DFT results

With PET-OMat-S (machine-learned potential), we obtain for a Ti substitutional on vanadium in S2 Sc1 Si2 V1 (P4mm, no. 99) (1 in every 4 substituted) a substitutional energy of -1.3 eV.
With HSEsol, we obtain for a Bi substitutional on Ti in a sheet of Cl2 P2 Ti1 Zr1 (1 in every 6 substituted) (remark: doubtful) a calculated largest gap near EF of 0.722 eV.
With GGA-PBEsol, we obtain for Sn1 Te1 (R3m, no. 160) (remark: doubtful: the gap is so narrow that the bands may be crossed or inverted) a calculated E_gap of 0.0 eV. Experimentally, Sn1 Te1 (rock salt, Fm-3m) has a band gap of 0.18 eV.
Calculations on alpha-Ga₂O₃ with GGA-PBEsol yield a volume per atom of 10 Å^3/atom. Experimentally, Ga2O3 (C2/m) has a volume of 10.44 Å³/atom (273 K, diffraction).
Calculations on an Al substitutional on Zn (next to 4 S) in Cd1 S3 Se1 Zn3 (P3m1, no. 156) ((0001) biaxial strain ε∥ = +3% (ordered-cell indexing), 1 of 12 sublattice sites) with SevenNet-0 (machine-learned potential) yield a substitutional energy of -0.6 eV.
With GGA-PBEsol, we obtain for a neutral Al-on-As antisite in Al5P4As (I-4) (40-atom cell) a total spin magnetic moment of the cell of 1.999 μ_B and a largest single-site spin moment (m_max) of 0.163 μ_B.
Calculations on P substituting for S (site 2 of 4) in W3MoS4Te4 (Pm) (1 in 8) with r2SCAN+D3(BJ) yield a DOS within ~0.4 eV of EF of 0.235 states/eV per atom.
With GGA-PBEsol, we obtain for a N substitutional on O (site 3 of 6) in ordered Ga₁.₅Al₀.₅O₃ (Cm, no. 8) (with 8.33% nitrogen) a calculated largest gap near EF of 2.142 eV and a calculated energy gap between occupied and unoccupied states of 0.207 eV. In the lab, Ga1.5Al0.5O3 (alloy, monoclinic beta, C2/m) shows a band gap of 5.15 eV (film, XPS energy loss onset).